Computed values

PBE gives Ir5Sn7 (I4mm) a cell parameter a of 8.665 angstrom and a c of 6.556 angstrom. HSE06@PBE gives the (100) surface of PbZnPF (P4/nmm) (7.9 Å film) a theoretical direct band gap of 1.937 eV. PBE gives Al substituting for Si (next to 2 C) in Si4CGe3 (Amm2) (1 in 16) a ΔE_sub of -1.03 eV. r²SCAN predicts that InBr(010) surface (Cmcm, #63) (18.1 Å thick) has a theoretical E_gap of 1.18 eV. Experimentally, bulk InBr (Cmcm) has a band gap of 2.13 eV (single crystal, 2 K, wavelength-modulated absorption). PBE predicts that a sheet of NbMoSe4 (Cm) (1 layer) has a work function Φ of 5.49 eV. r²SCAN predicts that CdMn₃Te₄(10-10) surface (P-3m1, #164) (3.7 Å thick) (remark: not the ground state; doubtful: it includes the strain energy of another functional's geometry) has a surface formation energy of 0.46 J/m². PBE predicts that diamond-cubic Ge(111) surface (Fd-3m, #227) (H-passivated thin film, t = 10.0 Å) has a surface formation energy with respect to the bulk and H₂ molecules of 0.293 J/m². SevenNet-0 (machine-learned potential) predicts that an ultrathin sheet of NbSe₂ (R-3m, #166) (1-layer slab) (remark: doubtful: it includes the strain energy of another functional's geometry) has an E_f of -0.80 eV atom⁻¹.